Computed values

WSSe [P3m1], +2.4% biaxial strain in the (0001) plane, other dimensions held / WC / calculated energy band gap: 0.39 eV; vs lab value: WSSe (P3m1): optical gap = 1.84 eV (film, 1 layer, photoluminescence band centre)
In2Ga2AlP5 [R3m] / SCAN / calculated energy band gap: 1.25 eV
W4GeSi7 [Amm2] / vdW-DF-cx / calculated energy band gap: 0.00 eV
Al2PAs [P3m1], at 1.5 GPa / HSE06@PBE / calculated energy band gap: 2.30 eV
TiPtSe2Te2 [P-3m1], at 1 GPa / rev-vdW-DF2 / calculated energy band gap: 0.00 eV
BaCaZr2O6 [P4/mmm], on the lattice of BaSrZr2O6 / HSE06@PBE / calculated energy band gap: 5.06 eV
monoclinic HfO8Sn3 [C2/m] / HSE06@PBE / calculated energy band gap: 3.71 eV
tetragonal HfO4Sn [P-4m2] / DFT-PBE / calculated energy band gap: 1.94 eV
orthorhombic magnesium aluminum oxide [Cmcm] / HSE06@PBE / calculated energy band gap: 7.10 eV
hexagonal AlB2N3 [P63/mmc], at 3 GPa / PBEsol+D3(BJ) / calculated energy band gap: 1.99 eV
cubic zinc(II) selenide, +2.4% biaxial strain in the (001) plane / LDA (VWN) / calculated energy band gap: 0.90 eV; vs lab value: ZnSe (F-43m): band gap = 2.7 eV (p-type)
Sn2SSe, sheet / DFT-PBE (remark: doubtful: the k-points may have missed a band edge, or a crossing of bands) / calculated energy band gap: 1.11 eV
SiO2 [P41212], at 4 GPa / PBE0@PBE / calculated energy band gap: 8.63 eV; vs lab value: SiO2 (amorphous, fused silica) at ambient pressure: band gap = 9.0 eV (298 K)
elpasolite BiCs2F6Na [Fm-3m] / HSE06@PBE / calculated energy band gap: 6.46 eV
monoclinic In2N5Sc2Y [Cm], -1% biaxial strain in the (001) plane / DFT (LDA) / calculated energy band gap: 1.08 eV
AgFeOS [R3m] / DFT-PBE / calculated energy band gap: 0.00 eV
tetragonal AsBaCaLuO6 [P42/mmc], +2% biaxial strain in the (001) plane / DFT-PBE / calculated energy band gap: 2.78 eV
zinc-blende AlAs [F-43m], +0.5% biaxial strain in the (001) plane / GW (G₀W₀@PBE) / calculated energy band gap: 2.03 eV; vs lab value: unstrained AlAs (F-43m): band gap = 2.2 eV (0 K)
monoclinic O8Si3Sn [C2/m] / HSE06@PBE / calculated energy band gap: 5.48 eV
orthorhombic Co2Mo3Ni [Cmmm] / DFT-PBE / calculated energy band gap: 0.00 eV
cubic CsPbBr3 [Pm-3m], +1.5% biaxial strain in the (111) plane / DFT-PBEsol / calculated energy band gap: 1.39 eV
tetragonal Cl2F2K2Mg [I4/mmm] / PBE0@PBE / calculated energy band gap: 7.15 eV
SnSe2 [P-3m1], on the lattice of SnS2 / r²SCAN+D3(BJ) / calculated energy band gap: 0.78 eV; vs lab value: unstrained SnSe2 (P-3m1): band gap = 1.2 eV (300 K, optical absorption)
BiSb2ScSe2Te4, isolated sheet / DFT (LDA) / calculated energy band gap: 0.79 eV